GaIr4La2Si3 [P-4m2] was studied in r2SCAN+SOC, where its volume equals 17.8 Å³/atom.

Within MACE-MPA-0 (machine-learned potential), Cu7Ag [Fm-3m] is found to have a shear modulus (Hill average) of 44.97 GPa, a Young's modulus (Hill average) of 120.4 GPa, an elastic constant C11 of 154.0 GPa, an elastic constant C12 of 109.6 GPa, an elastic constant C44 of 71.86 GPa and a Poisson's ratio (Hill average) of 0.339.

Within PET-MAD-S 1.6 (machine-learned potential), ordered Lu2Si0.5Ge0.5S [Cmmm] is found to have a bulk modulus of 87 GPa.

Within DFT (PBEsol), La2CaSiO6 [R-3] is found to have a calculated smallest direct gap of 4.375 eV.

Within DFT (PBEsol), NiPtTi2Ge2 [R3m] is found to have a lowest optical phonon at the zone centre (negative if imaginary) of 109.2 cm⁻¹.

TaCoPt2Al4 [P4/mmm] was studied in PBEsol+DMFT, where its largest lasting moment of a d shell in the paramagnet equals 0.420 μB, its largest instantaneous moment of a d shell equals 1.478 μB and its mass enhancement of the quasiparticles equals 1.396.

ordered Cd0.5Zn0.5GeAs2 [I-4] (uniaxial [001] strain of -0.8%) was studied in HSE06 hybrid DFT, where its mean transverse strain equals 0.265 %.

Cs2S5 [C2/m] was studied in r2SCAN meta-GGA, where its elastic Debye temperature equals 183.0 K.

Within PET-OMat-S (machine-learned potential), PbSnCu5 [P4/mmm] is found to have an elastic constant C44 of 22.53 GPa and a Poisson's ratio (Hill average) of 0.404.

Within HSE06 hybrid DFT, Sn3Cd3S4Se2 [C2/m] is found to have a volume of 23.5 Å³/atom.

Within PET-OMat-S (machine-learned potential), CuAu3 [Pm-3m] (under biaxial strain of -2% in the (110) plane) is found to have a volume of 16.3 Å³/atom. In the lab, unstrained CuAu3 (Pm-3m) shows a volume of 15.58 Å³/atom (diffraction).

SnCuSb2 [I-42d] (under biaxial strain of -0.75% in the (001) plane) was studied in r2SCAN meta-GGA, where its lattice constant a equals 6.147 Å, its lattice constant c equals 12.46 Å, its density equals 6.007 g/cm³, its mean distance to the nearest neighbour equals 2.603 Å, its shortest distance from Sb to its first shell of neighbours equals 2.522 Å and its longest distance from Sb to its first shell of neighbours equals 2.522 Å.

Sc3P2Bi [P63/mmc] (-4.5% uniaxial strain along [0001], other dimensions held) was studied in HSE06 hybrid DFT, where its calculated band gap equals 0.00 eV.

Mn8TaZr3 [R3m] (ferromagnetic) was studied in SOGGA, where its density of states within about 0.4 eV of the Fermi level equals 1.265 states/eV per atom, its spin polarisation near the Fermi level equals 20.58 % and its largest spin moment on one atom equals 0.863 μB.

Pd3Ta [Pmmn] (using the TaNi3 cell parameters) was studied in DFT (PBEsol), where its bulk modulus equals 643 GPa.

ordered Ba0.5Sr0.5Ge2 [P2/m] was studied in DFT-LDA, where its density of states within about 0.2 eV of the Fermi level equals 0.100 states/eV per atom.

Within r2SCAN+D3(BJ), ordered InP0.25As0.5Sb0.25 [P-4m2] (remark: doubtful: it includes the strain energy of another functional's geometry) is found to have an energy of formation of -0.30 eV/atom.

CuPtWNb [Pmm2] (under 8 GPa) was studied in r2SCAN meta-GGA, where its longest distance from Cu to its first shell of neighbours equals 2.803 Å and its change in volume equals -3.005 %.

Ni3Cu3V2 [Pmmm] (uniaxial [010] strain of +2.4%) was studied in DFT (PBEsol), where its density of states within about 0.2 eV of the Fermi level equals 1.281 states/eV per atom, its spin polarisation near the Fermi level equals 77.04 %, its largest spin moment on one atom equals 1.592 μB, its energy relative to the unstrained cell equals 1.457 meV/atom and its uniaxial stress, positive in tension equals 1.995 GPa.

Mn2LaSiGeC [P4mm] was studied in r2SCAN meta-GGA, where its bulk modulus equals 95 GPa.

Within GFN1-xTB (tight binding), Ga5N4P [I-4m2] (under biaxial strain of -0.5% in the (001) plane) is found to have an energy relative to the unstrained cell of 0.362 meV/atom and a mean in-plane stress, positive in tension of -0.711 GPa.

Within DFT (PBEsol), C12H10Br2CdN2O4 [P-1] (using the C12H10Cl2CdN2O4 cell parameters) is found to have a calculated band gap of 1.92 eV.

SnLa2N2Se2 [I4/mmm] was studied in MGGAC, where its hole mass (harmonic mean over directions) equals 0.433 m_e.

Sn2C [Fm-3m] was studied in r2SCAN meta-GGA, where its energy of formation equals 1.50 eV/atom.